DFT results

Calculations on a RuCo$_2$Ni(11-20) slab (space group R3m) (5.1 Å film) with DFT (PBEsol) yield a net magnetization of 1.0 Bohr magnetons per atom. Calculations on a PaCl$_4$(110) slab (space group I4$_1$/amd) (8.8 Å film) with mTASK yield a net magnetization of 0.2 Bohr magnetons per atom. With DFT (PBEsol), we obtain for a VFePt$_2$(001) slab (space group Pmmn) (9.4 Å film) (remark: doubtful) a net magnetization of 0.5 Bohr magnetons per atom. With vdW-DF, we obtain for a sheet of Zr$_3$VSe$_8$ (space group R-3m) (2 layers) a net magnetization of 0.1 Bohr magnetons per atom. Calculations on Co$_3$AgCu$_2$ (space group P3m1) with DFT (r2SCAN) yield a net magnetization of 0.9 Bohr magnetons per atom. With hybrid DFT (HSE06), we obtain for a MnSe(10-10) slab (space group P6$_3$mc) (10.8 Å film) (remark: not the ground state) a net magnetization of 2.5 Bohr magnetons per atom. Calculations on the (100) face of Ni<sub>2</sub>DyP<sub>2</sub> (space group I4/mmm) (3.8 Å thin film) with DFT (r2SCAN) (remark: doubtful: the cell isn't fully relaxed) yield a net magnetization of 0.9 Bohr magnetons per atom. Calculations on FeRu$_2$Sn$_3$ (space group Imma) with DFT (r2SCAN) yield a net magnetization of 0.5 Bohr magnetons per atom. With DFT (PBEsol), we obtain for a (11-20) film of CoCu2Al (about 8 Å thick) a net magnetization of 0.3 Bohr magnetons per atom. Calculations on the (110) surface of Ta2MnFe (space group P4/mmm) (4.3 Å film) with DFT (r2SCAN) yield a net magnetization of 0.6 Bohr magnetons per atom. With mBEEF, we obtain for Fe8CoRhPt2 (space group C2/m) a net magnetization of 2.3 Bohr magnetons per atom. Calculations on FeRhPd (space group P4/nmm) with BLYP yield a net magnetization of 1.1 Bohr magnetons per atom. Calculations on CuMoO$_4$ (space group Cmcm) with DFT (r2SCAN) yield a net magnetization of 0.2 Bohr magnetons per atom. Calculations on a cotunnite-type MnF$_2$(001) slab (13.7 Å film) with r²SCAN+rVV10 (remark: not the ground state) yield a net magnetization of 1.7 Bohr magnetons per atom. With rev-vdW-DF2, we obtain for RhMnSe4 (space group P-1) a net magnetization of 0.4 Bohr magnetons per atom. With DFT (PBEsol), we obtain for a V$_4$In$_2$CN(10-10) slab (space group P-3m1) (5.2 Å film) a net magnetization of 0.3 Bohr magnetons per atom. Calculations on GdIn (space group R-3m) with AM05+U yield a net magnetization of 3.6 Bohr magnetons per atom. With DFT (PBEsol), we obtain for the (010) surface of La2RuFeSi4 (space group Amm2) (10.5 Å film) a net magnetization of 0.1 Bohr magnetons per atom. Calculations on a (001) film of CoCr$_2$Te$_4$ (about 12 Å thick (on the ordered crystal's own axes)) with DFT (r2SCAN) yield a net magnetization of 1.1 Bohr magnetons per atom. With vdW-DF-cx, we obtain for the (110) surface of Cr3Rh7 (space group C2/m) (14.4 Å film) (remark: not the ground state) a net magnetization of 0.5 Bohr magnetons per atom. Calculations on Y$_2$CoS (space group P2$_1$/m) with DFT (r2SCAN) yield a net magnetization of 0.2 Bohr magnetons per atom. Calculations on a Rh$_2$Ni(010) slab (space group Pmmn) (9.2 Å film) with DFT (PBEsol) (remark: doubtful) yield a net magnetization of 0.2 Bohr magnetons per atom. With rev-vdW-DF2, we obtain for MnAsSe$_4$ (space group P-1) a net magnetization of 0.4 Bohr magnetons per atom. Calculations on the (110) surface of CoNi3Cu2 (space group P4mm) (7.0 Å film) with r²SCAN+rVV10 yield a net magnetization of 0.7 Bohr magnetons per atom. Calculations on a (11-20) film of CoNiCu$_3$ (about 7 Å thick, with Pt for the outermost Co) with hybrid DFT (HSE06) yield a net magnetization of 0.5 Bohr magnetons per atom. Calculations on the (100) surface of InMnF3 (space group C2/m) (21.6 Å film) with DFT (r2SCAN) (remark: not the ground state) yield a net magnetization of 1.0 Bohr magnetons per atom. With DFT (r2SCAN), we obtain for a perovskite ScCrO$_3$(001) slab (7.5 Å film) (remark: not the ground state) a net magnetization of 0.6 Bohr magnetons per atom. With DFT (r2SCAN), we obtain for rosiaite-type MnSb$_2$O$_6$ a net magnetization of 0.6 Bohr magnetons per atom. In experiments on it, the saturation moment per atom is 0.5444 μB (powder, in a saturating field, 2.4 K, pulsed-field magnetisation up to 25 T). With hybrid DFT (HSE06), we obtain for a Ruddlesden-Popper Sr$_3$Fe$_2$O$_6$(101) slab (7.5 Å film) (remark: not the ground state) a net magnetization of 0.9 Bohr magnetons per atom. With DFT (r2SCAN), we obtain for a (11-20) film of In2AuCoSb2 (about 9 Å thick (on the ordered crystal's own axes), with Ag for the outermost In) a net magnetization of 0.2 Bohr magnetons per atom. With r²SCAN+rVV10, we obtain for K2IrBr6 (space group C2/m) a net magnetization of 0.1 Bohr magnetons per atom. With HISS, we obtain for the (110) surface of Fe3Pt2Ni (space group P4/mmm) (3.7 Å film) a net magnetization of 1.9 Bohr magnetons per atom.